First-principles data

## CrMn$_2$O$_6$ (Cmce, orthorhombic), atomically thin sheet, 1L
LDA+U results
largest spin moment on one atom: 3.034 μB

## Mg5ZnO6 (Cmmm), (010) surface, 6.3 Å film
LDA results
ionization energy: 4.76 eV

## MoGeSi(010) surface (Fdd2, orthorhombic), t$_{film}$ = 8.8 Å
r²SCAN+rVV10 results
work function: 4.39 eV

## Ge$_2$TeSe, atomically thin sheet
r2SCAN results
remark: doubtful: it includes the strain energy of another functional's geometry
energy of mixing from GeTe and GeSe as such sheets: 7.401 meV/atom

## ScInTa2O8 (P2)
PBE results
volume: 12.2 Å³/atom

## Si3GeO8 (P1)
PBEsol results
density: 2.236 g/cm³
mean distance to the nearest neighbour: 1.633 Å
lattice constant a: 4.962 Å
mean distance from Si to its 4 nearest neighbours: 1.627 Å

## Li$_2$SnWO$_6$ (R3, rhombohedral), Li$_{\mathrm{i}}^{0}$ center, 40-atom supercell, referenced to the pure elements
r2SCAN results
remark: doubtful: it includes the strain energy of another functional's geometry
defect formation energy: -0.89 eV

## MnNi$_2$, (110)-cut slab, thickness ≈ 8 Å, Li substituted for the outermost Ni
PBE results
density of states within about 0.2 eV of the Fermi level: 0.706 states/eV per atom
spin polarisation near the Fermi level: -38.54 %
largest spin moment on one atom: 3.621 μB

## ZrSn$_3$C$_4$ (P$\bar{4}$3m, cubic)
PBEsol results
energy of formation: 0.58 eV/atom

## 6H-ZnS (P63mc)
PBE0@PBE results
computed widest gap near the Fermi level: 3.959 eV
computed gap between filled and empty levels: 3.959 eV
measured: band gap = 3.84 eV (6H)

## SiGeO$_4$ (C222$_1$, orthorhombic)
PBE+D3(BJ) results
bulk modulus: 18 GPa

## Ga$_2$TeSe (P6$_3$mc, hexagonal), atomically thin sheet, 1L
HSE06@PBE results
remark: doubtful
ionization energy: 5.43 eV

## Cd$_2$MgZnSn$_4$O$_{12}$ (R3, rhombohedral)
PBEsol results
remark: doubtful: it includes the strain energy of another functional's geometry
energy of formation: -1.68 eV/atom

## CaCo$_2$P$_2$(100) surface (I4/mmm, tetragonal), t$_{film}$ = 3.9 Å
PBE results
remark: doubtful
density of states within about 0.2 eV of the Fermi level: 0.495 states/eV per atom

## Mn$_2$IrGe (F$\bar{4}$3m, cubic), As$_{\mathrm{Ge}}$ center, 1/8 substitution
PET-OMat-S (machine-learned potential) results
substitution energy: 0.66 eV

## Li$_2$GeO$_3$(100) surface (Cmc2$_1$, orthorhombic), t$_{film}$ = 9.7 Å
r2SCAN results
computed smallest direct gap: 4.542 eV
measured: bulk Li2GeO3 (Cmc21): optical gap = 6.0 eV